Computed values

vdW-DF2 gives a 2D sheet of GeTe₄Zr (Cmc2₁) (2-layer stack) an E_vac − E_VBM of 4.86 eV.

DFT (PBEsol) gives the (10-10) surface of Sc2GaN3 (P-3m1) (5.4 Å film) an E_vac − E_VBM of 5.24 eV.

DFT (PBE) predicts that the (112̄0) face of CuInO₂ (P3m1) (slab thickness = 3.4 Å) has an E_vac − E_VBM of 4.91 eV.

revPBE predicts that the (112̄0) face of Al₂NP (P3m1) (slab thickness = 8.7 Å) has an E_vac − E_VBM of 5.00 eV.

DFT (LDA) gives the (101̄0) face of InN (slab thickness = 6.1 Å) an E_vac − E_VBM of 5.44 eV.

PBE0@PBE gives a 2D sheet of 4H-I₂Pb (P6₃mc) (3-layer stack) an E_vac − E_VBM of 7.08 eV.

r2SCAN+rVV10 predicts that the (11-20) surface of MgSiN2 (R-3m) (7.1 Å film) has an E_vac − E_VBM of 4.32 eV.

DFT (r2SCAN) predicts that a (110) film of LiZnP (about 8 Å thick, with Ag for the outermost Li) has an E_vac − E_VBM of 4.51 eV.

DFT (PBE) gives the (112̄0) face of ferroelectric LiO₃Ta (slab thickness = 5.1 Å) an E_vac − E_VBM of 6.42 eV.

DFT (LDA) predicts that the (101̄0) face of In₆N₅P (P31m) (slab thickness = 5.5 Å) has an E_vac − E_VBM of 5.47 eV.

DFT (PBEsol) gives a 2D sheet of S₂Se₄W₃ an E_vac − E_VBM of 5.29 eV.

HSE06@PBE predicts that the (112̄0) face of 2H-Si (H-capped slab of thickness 9.6 Å) has an E_vac − E_VBM of 5.12 eV.

hybrid DFT (HSE06) gives a sheet of GeBi2Te4 (under +3% of biaxial strain in its plane) (remark: doubtful: the step to a band edge, which was taken from another method's bands, may not hold here) an E_vac − E_VBM of 5.04 eV.

HSE06@PBE gives the (111) face of Ca₂Si (Fm3̄m) (slab thickness = 4.1 Å) an E_vac − E_VBM of 2.93 eV.

DFT (PBE) predicts that the (11-20) surface of wurtzite CdS (P63mc) (8.4 Å film) has an E_vac − E_VBM of 6.13 eV. Experiment gives CdS (P63mc) an ionisation energy of 7.26 eV (photoemission).

optB88-vdW predicts that a 2D sheet of MoSe₄W (C2/m) (2-layer stack) has an E_vac − E_VBM of 5.26 eV.

PBEsol+D3 predicts that a 2D sheet of Al₂SSe (R3m) (1L) has an E_vac − E_VBM of 5.99 eV.

DFT (PBE) gives As substituting for S in a sheet of GaS (under +1.2% of biaxial strain in its plane, 5.56% As) an E_vac − E_VBM of 5.87 eV.

DFT (PBEsol) predicts that the (100) face of Al₃In₂P₅ (Imm2) (slab thickness = 6.0 Å) has an E_vac − E_VBM of 5.46 eV.

DFT (PBEsol) predicts that the (11-20) surface of wurtzite ZnSe (P63mc) (6.1 Å film) has an E_vac − E_VBM of 6.07 eV. Measurements on ZnSe (phase not stated) find an ionisation energy of 6.82 eV (photothreshold).

DFT (LDA) predicts that the (110) face of cubic SZn (slab thickness = 5.7 Å) has an E_vac − E_VBM of 6.21 eV. As measured, the (110) surface of SZn (F-43m) has an ionisation energy of 7.5 eV ((110) face, photoemission).

PBE+D3(BJ) predicts that a 2D sheet of In₄SSe₃ (C2/m) (2-layer stack) has an E_vac − E_VBM of 5.80 eV.

PBE+D3(BJ) predicts that a sheet of 24H-CdI2 (P3m1) (1 layer) has an E_vac − E_VBM of 6.28 eV.

DFT (PBEsol) predicts that the (112̄0) face of AsGaInSb (P3m1) (slab thickness = 4.3 Å) has an E_vac − E_VBM of 5.24 eV.